First-principles data

PET-OMat-S (machine-learned potential) gives Ca4In2Mn2O11 (P4/mmm) (remark: not the ground state; without LO-TO splitting) an ω$_{max}$(Γ) of 847 cm^-1.

PET-OMAD-S (machine-learned potential) predicts that InYSb2N4 (Pmm2, #25) (remark: without LO-TO splitting) has an ω$_{max}$(Γ) of 464 cm^-1.

revPBE predicts that Ta2O5 (Cmmm) (+1.5% biaxial strain in the (001) plane) (remark: without LO-TO splitting) has an ω$_{max}$(Γ) of 753 cm^-1.

PET-OMAD-S (machine-learned potential) predicts that TaZr2CGe2 (P3m1) (remark: without LO-TO splitting) has an ω$_{max}$(Γ) of 710 cm^-1.

MACE-MPA-0 (machine-learned potential) predicts that RhNiAl$_2$ intermetallic (P4/mmm) (-1.2% [001] uniaxial strain) (remark: without LO-TO splitting) has an ω$_{max}$(Γ) of 376 cm^-1.

GGA-PBE predicts that CO2 (Fd-3m) (remark: without LO-TO splitting) has an ω$_{max}$(Γ) of 1350 cm^-1. In experiments on CO2 (alpha-CO2 (cubic), Pa-3), the highest zone-centre phonon is 2344 cm⁻¹ (film, 65 K, infrared transmission spectroscopy).

GGA-PBE gives wurtzite AlN (P63mc) (-4.5% uniaxial strain along [11-20], other dimensions held) (remark: without LO-TO splitting) an ω$_{max}$(Γ) of 739 cm^-1. Experimentally, AlN (F-43m) has a highest zone-centre phonon of 646 cm⁻¹ (film, infrared spectroscopic ellipsometry).

PET-OMat-S (machine-learned potential) predicts that SrSi2 (P4132) (-3% biaxial strain in the (111) plane) (remark: without LO-TO splitting) has an ω$_{max}$(Γ) of 434 cm^-1.

MACE-MPA-0 (machine-learned potential) predicts that CaAl2TiO6 (P4/mmm) (remark: without LO-TO splitting) has an ω$_{max}$(Γ) of 871 cm^-1.

PET-MAD-S 1.6 (machine-learned potential) predicts that ordered W$_{0.5}$Mo$_{0.5}$Ge$_{0.5}$Si$_{1.5}$ (Pm) (remark: without LO-TO splitting) has an ω$_{max}$(Γ) of 441 cm^-1.

rev-vdW-DF2 gives AlBN$_2$ (Pmma) (at 4.5 gigapascals) (remark: without LO-TO splitting) an ω$_{max}$(Γ) of 1274 cm^-1.

GGA-PBE gives B1 MgO ((111) biaxial strain, ε = +1.2%) (remark: without LO-TO splitting) an ω$_{max}$(Γ) of 354 cm^-1. In the lab, unstrained MgO (rocksalt, Fm-3m) shows a highest zone-centre phonon of 396 cm⁻¹ (single crystal, 300 K, infrared spectroscopic ellipsometry).

PBE+D3(BJ) gives Ta3SeI7 (P63mc) (at 4 GPa) (remark: without LO-TO splitting) an ω$_{max}$(Γ) of 284 cm^-1.

MACE-MPA-0 (machine-learned potential) gives DyYN$_2$ (dysprosium yttrium nitride) (P4/mmm) (remark: without LO-TO splitting) an ω$_{max}$(Γ) of 428 cm^-1.

r²SCAN predicts that LuYAl2O6 (Imm2, #44) (remark: without LO-TO splitting) has an ω$_{max}$(Γ) of 776 cm^-1.

PET-OMat-S (machine-learned potential) predicts that ZnNiTi$_2$O$_6$ (zinc nickel titanium oxide) (R3) (remark: without LO-TO splitting) has an ω$_{max}$(Γ) of 676 cm^-1.

MACE-MPA-0 (machine-learned potential) predicts that InAu$_2$PbSn$_2$ intermetallic (R3m) (remark: without LO-TO splitting) has an ω$_{max}$(Γ) of 113 cm^-1.

MACE-MPA-0 (machine-learned potential) gives Sr2IrO2S2 (Imm2) (remark: without LO-TO splitting) an ω$_{max}$(Γ) of 578 cm^-1.

MACE-MPA-0 (machine-learned potential) gives ScLuSi$_2$O$_7$ (C2) (remark: without LO-TO splitting) an ω$_{max}$(Γ) of 1064 cm^-1.

PBE+D3(BJ) gives ordered InTe$_{0.5}$Se$_{0.5}$ (R3m) (remark: without LO-TO splitting) an ω$_{max}$(Γ) of 206 cm^-1.

SevenNet-l3i5 (machine-learned potential) gives InAlHgTe$_2$Se$_2$ (C2) (remark: without LO-TO splitting) an ω$_{max}$(Γ) of 328 cm^-1.

SevenNet-l3i5 (machine-learned potential) predicts that Pb3SiO (Pm-3m) (remark: without LO-TO splitting) has an ω$_{max}$(Γ) of 74 cm^-1.

PET-MAD-S 1.6 (machine-learned potential) predicts that ordered HgS$_{0.75}$Se$_{0.25}$ (P3m1) (remark: without LO-TO splitting) has an ω$_{max}$(Γ) of 270 cm^-1.

GGA-PBEsol predicts that ordered In$_{0.5}$Ga$_{0.5}$P$_{0.5}$As$_{0.5}$ (P3m1) (at 3 gigapascals) (remark: without LO-TO splitting) has an ω$_{max}$(Γ) of 332 cm^-1.